DFT results

[r²SCAN, at 300 K with vibrations] AlB2-type HfB₂ [P6/mmm]: cell volume per atom = 10 Å^3/atom [expt.: volume 9.90 Å³/atom (diffraction)]
[MACE-MPA-0 (a learned potential that was trained on PBE), at its own relaxed structure and not DFT's] orthorhombic As₂O₅: cell volume per atom = 13 Å^3/atom [expt.: volume 12.07 Å³/atom (diffraction)]
[r²SCAN] RTP (RbTiO(PO₄)): cell volume per atom = 14 Å^3/atom [expt.: volume 13.91 Å³/atom (293 K, diffraction)]
[r²SCANh] Zn2MoO4(TeO3) [P21]: cell volume per atom = 14 Å^3/atom [expt.: volume 14.14 Å³/atom (293 K, diffraction)]